Computed values

| Compound | Space group | System | Method | Remark | Result | lab value |
|---|---|---|---|---|---|---|
| rock-salt ZrN | Fm-3m | - | MACE-MPA-0 (machine-learned potential) | - | volume 12.2 Å³ per atom | volume = 11.99 Å³/atom (diffraction) |
| C5H8F4N2O | C2/c | - | rVV10 | - | volume 8.7 Å³ per atom | volume = 9.04 Å³/atom (93 K, diffraction) |
| Ni<sub>2</sub>PdSn<sub>2</sub> | P3m1 | - | r²SCAN | - | volume 16.3 Å³ per atom | - |
| W<sub>4</sub>Fe | I4/m | - | BLYP | - | density of states within about 0.2 eV of the Fermi level 0.696 states/eV per atom; spin polarisation near the Fermi level 22.24 %; largest spin moment on one atom 2.046 μB | - |
| MgTeMoO<sub>6</sub> | P2<sub>1</sub>2<sub>1</sub>2 | under biaxial strain of +3% in the (001) plane | r²SCAN+rVV10 | - | mean in-plane stress, positive in tension 6.201 GPa | - |
| LaTlInBiSe<sub>4</sub> | P2/m | - | HSE06 | doubtful: it includes the strain energy of another functional's geometry | formation energy -0.99 eV per atom | - |
| 3R-ScCuO<sub>2</sub> | - | under biaxial strain of +4.5% in the (11-20) plane | r²SCAN | - | volume 13.6 Å³ per atom | unstrained ScCuO2 (R-3m): volume = 12.75 Å³/atom (diffraction) |
| Sn4GaS8 | F-43m | - | HSE06 | - | lowest optical phonon at the zone centre (negative if imaginary) 48.70 cm⁻¹ | - |
| ZrNbV<sub>4</sub> | Cm | - | PET-OMAD-S (machine-learned potential) | - | lowest optical phonon at the zone centre (negative if imaginary) 88.62 cm⁻¹ | - |
| YUBi2 | P4/mmm | - | LDA | - | lowest optical phonon at the zone centre (negative if imaginary) 47.37 cm⁻¹ | - |
| alpha-AlH<sub>3</sub> | - | external pressure of 15 GPa | r²SCAN | - | hole mass (harmonic mean over directions) 0.832 m_e | - |
| In3Ga5Sb5As3 | Pmm2 | - | r²SCAN | - | lattice constant a 4.322 Å; lattice constant b 4.335 Å; lattice constant c 24.55 Å; density 5.510 g/cm³; mean distance to the nearest neighbour 2.623 Å; shortest distance from Ga to its first shell of neighbours 2.536 Å | - |
| TiMoCo6 | P-6m2 | at 16 GPa | LDA (VWN) | - | density of states within about 0.2 eV of the Fermi level 0.873 states/eV per atom | - |
| Ti<sub>2</sub>MnRu<sub>3</sub> | P4/mmm | - | PET-OMat-S (machine-learned potential) | - | elastic constant C44 85.59 GPa; Poisson's ratio (Hill average) 0.295; longitudinal speed of sound in a polycrystal 5.968 km/s; transverse speed of sound in a polycrystal 3.217 km/s; elastic Debye temperature 440.8 K | - |
| NiCu<sub>6</sub> | C2/m | -0.75% axial strain in the [010] direction | HSE06 | - | volume 11.7 Å³ per atom | - |
| Ba<sub>3</sub>Mn<sub>2</sub>S<sub>6</sub> | I4/mmm | non-spin-polarized | GGA-PBEsol | - | density of states within about 0.4 eV of the Fermi level 1.131 states/eV per atom | - |